Formula & Symmetry & Method & Result & experiment \\
\hline
zinc-blende InP & F$\bar{4}$3m & DFT (PBE) & modulus of rigidity (Hill average) 31.19 GPa; VRH Young's modulus 79.60 GPa; elastic constant C$_{11}$ 86.51 GPa; elastic constant C$_{12}$ 45.52 GPa; elastic constant C$_{44}$ 41.34 GPa & shear modulus = 34.3 GPa (isotropic average of measured elastic constants), Young's modulus = 86 GPa, C11 = 102.2 GPa (zinc-blende, single crystal, 298 K, average of three measurements, ultrasound velocity), C12 = 57.6 GPa (single crystal, 298 K), C44 = 45.5 GPa \\
wurtzite GaAs & P63mc & DFT (PBE) & modulus of rigidity (Hill average) 38.85 GPa; VRH Young's modulus 96.25 GPa; ΔE relative to the ZB phase 11.05 meV/atom; Poisson's ratio (Voigt–Reuss–Hill average) 0.239; empirically predicted hardness H$_V$ 5.867 GPa; longitudinal sound velocity v$_l$ (polycrystalline) 4.755 km/s & GaAs (F-43m): shear modulus = 46.6 GPa, Young's modulus = 124 GPa, Poisson's ratio = 0.24, Knoop hardness = 7.35 GPa (Knoop microindentation), longitudinal speed of sound = 5.12 km/s \\